SrHF in F-43m, keeping the BaHF lattice by GGA-PBE (remark: doubtful) → lowest Γ-point phonon frequency excluding acoustic modes (imaginary reported as negative) 117.5 cm^-1
Ni2NH in P-4m2 by GGA-PBEsol → Fermi velocity averaged over the Fermi surface 1.793 10⁵ m/s
ZnSnCl6, two-dimensional crystal, keeping the ZnGeCl6 lattice by CHGNet 0.3.0 (machine-learned potential) (remark: without LO-TO splitting) → maximum zone-center phonon frequency (no LO-TO splitting) 277 cm^-1
GeSb2S4 in R3m, -1% [0001] uniaxial strain by r2SCAN+rVV10 → unit-cell edge length a 3.842 Å, c-axis length 38.02 Å, ρ 4.555 g/cm^3, nearest-neighbor distance averaged over all atoms 2.641 Å, d_min(Sb–first shell) 2.642 Å, distance from antimony to the furthest atom in its first coordination sphere 2.897 Å
HfZrN2Cl2, two-dimensional crystal by revTPSS (remark: doubtful) → ionization potential (IP) 6.67 eV
Ge2ZrTiO6 in Pmm2 by GGA-PBE → conduction-band effective mass 0.45 m0
ZrS2 in Fm-3m by PET-OMAD-S (machine-learned potential) → energy per atom referenced to the P42/nmc structure 28.62 meV/atom
spinel AlV2O4 in Fd-3m, starting space group Imma by HSE06 hybrid DFT (remark: not the ground state) → net magnetization 0.71 μB per atom
Mg5ZnO6 in C2/m, -2.4% (001) biaxial strain by rigid-ion Morse (force field) → strain energy 12.42 meV/atom, mean in-plane stress σ∥ (positive = tensile) -9.263 GPa
CdCu3S4 in P3m1 by DFT-LDA → mean atomic volume 18.1 Å^3/atom
SiO2 in Pccn, -0.8% (100) biaxial strain by GGA-PBEsol → calculated lowest direct band-gap energy E_dir 5.616 eV; vs measured: unstrained SiO2 (P42/mnm): optical gap 8.75 eV (single crystal, 290 K, optical absorption threshold)
CdZnSeTe in P3m1, +1.5% (10-10) biaxial strain by GGA-PBE → mean atomic volume 30.0 Å^3/atom
CaMnF2I2 in R-3m by GGA-PBE → largest single-site spin moment (m_max) 4.439 μB, directional harmonic mean hole mass ⟨1/mh*⟩⁻¹ 1.804 m0
Mg2Cd2Te3Se in C2, -0.5% biaxial strain in the (001) plane by GGA-PBEsol → calculated bandgap 1.36 eV
Fe3Co5 in Pmm2, -1.6% biaxial strain in the (010) plane by PET-OMat-S (machine-learned potential) → strain energy 13.76 meV/atom, mean in-plane stress σ∥ (positive = tensile) -14.10 GPa
ScGaAl2O6 in Cm, on the lattice of LuGaAl2O6 by GGA-PBEsol → conduction-band effective mass 0.37 m0
TaRhIr2 in P4/mmm by GGA-PBEsol → lowest Γ-point phonon frequency excluding acoustic modes (imaginary reported as negative) 128.3 cm^-1
Cu2CoSnS4 in Fmm2, +3% uniaxial strain along [001] by GGA-PBE → largest single-site spin moment (m_max) 2.091 μB, strain energy 2.819 meV/atom, axial stress under uniaxial loading (tensile positive) 1.531 GPa
HfTa2W4N7 in C2/m by SevenNet-0 (machine-learned potential) → mean atomic volume 10.7 Å^3/atom
CaHgGeSe3 in P-6 by GGA-PBE → E_f -0.58 eV atom⁻¹
Ga4Se3S in P3m1, -1.2% biaxial strain in the (0001) plane by PBE+D3(BJ) → unit-cell edge length a 3.684 Å, c-axis length 15.84 Å, ρ 4.887 g/cm^3, nearest-neighbor distance averaged over all atoms 2.427 Å, d_min(Ga–first shell) 2.370 Å, distance from gallium to the furthest atom in its first coordination sphere 2.452 Å
WCo3PtNi3 in P-4m2, -2% [110] uniaxial strain by r2SCAN meta-GGA → net magnetization 0.56 μB per atom
GeCO4 in C2 by GGA-PBE → calculated lowest direct band-gap energy E_dir 4.004 eV
HFeSe2 in P-1 by PW91 → N(E) within ~0.4 eV of EF 0.696 states/eV per atom, largest single-site spin moment (m_max) 0.627 μB
PtS2 in P-3m1, +1% (0001) biaxial strain by MACE-MPA-0+D3(BJ) (machine-learned potential) → lowest Γ-point phonon frequency excluding acoustic modes (imaginary reported as negative) 273.9 cm^-1
LuIn3 in Pm-3m by revPBE → lowest Γ-point phonon frequency excluding acoustic modes (imaginary reported as negative) 79.87 cm^-1
FeB-type LaSi in Pnma, at 3 GPa by PET-OMat-S (machine-learned potential) → mean atomic volume 24.6 Å^3/atom; vs measured: LaSi (Pnma) at ambient pressure: volume 25.16 Å³/atom (diffraction)
hexagonal close-packed Ru, +2.25% biaxial strain in (0001), no Poisson relaxation by r2SCAN meta-GGA (remark: without LO-TO splitting) → maximum zone-center phonon frequency (no LO-TO splitting) 245 cm^-1
SrMgTe2 in P4/mmm by r2SCAN meta-GGA → mean atomic volume 32.8 Å^3/atom
Au7Ag3Sn2Bi3 in P3m1, at 4.5 gigapascals by GGA-PBEsol → N(E) within ~0.4 eV of EF 0.345 states/eV per atom
Sn4S3SeTe4 in P3m1 by GGA-PBE (remark: doubtful: it includes the strain energy of another functional's geometry) → E_f -0.15 eV atom⁻¹
fluorite-type CoSi2 by SCAN → N(E) within ~0.2 eV of EF 0.317 states/eV per atom, Fermi velocity averaged over the Fermi surface 8.052 10⁵ m/s